Simulation summary

We ran PBEsol+D3(BJ) on a sheet of Sb2SeTe2 (R3m) (3 layers) and found that its cleaving energy is 0.8 J/m^2.
When TiWSe2Te2 (P-6m2) is calculated with r2SCAN+rVV10, the DOS near EF (about ±0.4 eV) is 0.420 states/eV per atom.
We ran revPBE on ordered Sb2Se1.5Te1.5(010) (C2/m) (8.3 Å thick film) and found that its E_vac − E_CBM is 3.9 eV.
When the (110) surface of Li2AgSn (Fm-3m) (6.7 Å film) is calculated with LDA (remark: doubtful), the DOS near EF (about ±0.2 eV) is 0.395 states/eV per atom.
We ran MACE-MPA-0 (machine-learned potential) on AlGaO3 (R3c) and found that its maximum phonon frequency at Γ (simulation cell) is 687.0 1/cm.
When neutral antisite Se on the Te sublattice in ordered PbSe0.5Te0.5 (P-1) (supercell size: 32 atoms) is calculated with HSE06, the calculated max. energy gap near EF is 0.873 eV and the calculated energy gap between occupied and unoccupied states is 0.873 eV. As measured, undoped PbSe0.5Te0.5 (alloy, Fm-3m) has a band gap of 0.3 eV (300 K, optical gap).
We ran PBEsol on AuAg3S2(0001) (R32) (11.0 Å thick film) and found that its E_vac − E_CBM is 4.8 eV.
We ran rigid-ion Morse (force field) on the (001) surface of Sc2SnO5 (Cmcm) (10.4 Å film) and found that its γ_surf is 1.4 J/m^2.
When an As-for-Si substitution (next to 2 Ge, 2 Si and 8 Ti) in ordered TiSi0.75Ge0.25 (Fmmm) (As doping level: 16.7%) is calculated with PBEsol, the DOS near EF (about ±0.4 eV) is 0.628 states/eV per atom.
We ran r²SCAN on In2GaTe2S2 (Pm) (remark: doubtful: it includes the strain energy of another functional's geometry) and found that its E_f is -0.4 eV atom⁻¹.
We ran PBE+D3(BJ) on an ultrathin sheet of MoSeTe (P63mc) (1 ML) and found that its mean nearest-neighbour (NN) spacing is 2.600 Å, its thickness between the outermost atoms is 3.499 Å and its cell parameter a is 3.392 Å.
We ran revPBE on Hf3AsPS3 (P-6) and found that its E_f is -1.1 eV atom⁻¹.